KSiBO4 [R-3m] by r2SCAN+rVV10 => crystallographic density Dx 2.79 g/cm³, cohesive energy of the solid 6.10 eV/atom
CaP [P-62m] by DFT (r2SCAN) => crystallographic density Dx 2.45 g/cm³, decomposition energy ΔEd (compound minus competing phases) -35 meV/atom, cohesive energy of the solid 4.02 eV/atom
NaPbF3 [R3c] by hybrid DFT (HSE06) => calculated VBM–CBM gap 5.74 eV
KLi6TaO6 [R-3m] by DFT (r2SCAN) => G 54.5 GPa, Young's modulus E 139 GPa
Gd2Ru3Os2Ga9 [I4mm] by DFT (r2SCAN) => volume 15.9 Å³ per atom
HgSnF6 [R-3] by DFT (r2SCAN) => heat of formation -2.30 eV/atom
GdZn2In [Pmma] by DFT (r2SCAN) => volume 20.5 Å³ per atom
YICl [P21/m] by r2SCAN+rVV10 => heat of formation -1.92 eV/atom
LiFe6Ge6 [P6/mmm], transition: Néel by PBE force theorem => Curie–Weiss temperature from the magnetic force theorem 738 K, magnon bandwidth W (force theorem) 454 meV, speed of spin waves within the force-theorem approach 30.0 km/s
MnI2 [Pbcn] by r2SCAN+U+rVV10 => maximum local magnetic moment 4.59 Bohr magnetons, magnetization 0.00 T, min(E_non-FM) − EFM -25.6 meV per magnetic atom; vs experiment: MnI2 (CdI2 type, P-3m1): ordered moment 4.6 μB (for Mn, helimagnetic phase)
BaAgGe [P-6m2] by DFT (r2SCAN) => bulk modulus B 46 GPa
NaLi2NbO4 [Pc], treated as non-magnetic by DFT (r2SCAN) => heat of formation -2.52 eV/atom
Cu3NiS4 [P-43m], treated as non-magnetic by DFT (r2SCAN) => volume 18.6 Å³ per atom
CuFeVO5 [C2/c] by r2SCAN+rVV10 => volume 11.9 Å³ per atom
Pb2SnF6 [Imm2] by DFT (r2SCAN) => calculated VBM–CBM gap 3.85 eV
barium titanate [I-43m] by DFT (r2SCAN) => volume 13.0 Å³ per atom; vs experiment: BaTiO3 (R3m): volume 12.84 Å³/atom (diffraction)
LiOsO3 [C2/m] by DFT (r2SCAN) => maximum local magnetic moment 1.24 Bohr magnetons, magnetization 0.00 T
MoB2O6 [Pmn21] by DFT (r2SCAN) => volume 12.3 Å³ per atom
NaCaV2Se4 [P2/m], element: Na by r2SCAN+rVV10 => E_hull after complete Na extraction 76 meV/atom
cesium antimonide [P63/m] by r2SCAN+rVV10 => crystallographic density Dx 3.70 g/cm³, cohesive energy of the solid 1.79 eV/atom, electronic density of states at the Fermi level N(EF) 0.132 per eV per atom; vs experiment: Cs3Sb (cubic, Fm-3m): density 4.4 g/cm³
Rb2NaVO4 [P21/m] by an optimally tuned hybrid with spin-orbit coupling => calculated VBM–CBM gap 6.88 eV
AlCrN2 [R-3m] by DFT (r2SCAN) => maximum local magnetic moment 2.33 Bohr magnetons, magnetization 0.00 T, min(E_non-FM) − EFM -215 meV per magnetic atom
RaBaFeWO6 [I-4m2] by DFT (r2SCAN) => crystallographic density Dx 8.40 g/cm³, decomposition energy ΔEd (compound minus competing phases) 26 meV/atom, cohesive energy of the solid 5.92 eV/atom
Mn2FeVO6 [R3] by r2SCAN+U => maximum local magnetic moment 4.05 Bohr magnetons, magnetization 0.55 T, min(E_non-FM) − EFM -93 meV per magnetic atom